formula & symmetry & theory & result & measured \\
\hline
GdHg & Pm-3m & r2SCAN meta-GGA & cell volume per atom 26.0 Å^3/atom & volume 25.72 Å³/atom (diffraction) \\
Pb$_{6}$MoO$_{6}$(BO$_{3}$)$_{2}$ & Cmcm & r2SCAN+rVV10 & DOS effective mass m$_{d}$* of the conduction band 0.83 m₀; conduction-band effective DOS at 300 K 1.9e+19 cm^-3; E$_{CB2}$ − E$_{CB1}$ 0.27 eV; effective mass of a hole (m*$_{h}$) 1.0 m₀; effective hole mass for density of states calculations 1.2 m₀; valence-band effective DOS at 300 K 3.1e+19 cm^-3 & - \\